DFT results

HfSi2C3 [P3m1, No. 156] by r2SCAN+D3(BJ)-ATM -> hole mass (harmonic mean over directions) 2.215 m_e
β-As2Te3 [R-3m, No. 166], under biaxial strain of +1.6% in the (0001) plane, other dimensions fixed by r2SCAN+D3(BJ) (remark: without LO-TO splitting) -> highest zone-center phonon 200 cm-1 [experimental value: unstrained As2Te3 (R-3m): highest zone-centre phonon = 198.3 cm⁻¹ (powder, 295 K, Raman scattering)]
In2SnS [I-42d, No. 122], fixed In2SnSe cell by r²SCAN -> mean distance to the nearest neighbour 2.755 Å, mean distance from the S site to its 4 nearest neighbours 2.728 Å
MgS2 [Pa-3, No. 205] by evGW@r2SCAN -> calculated band gap 4.72 eV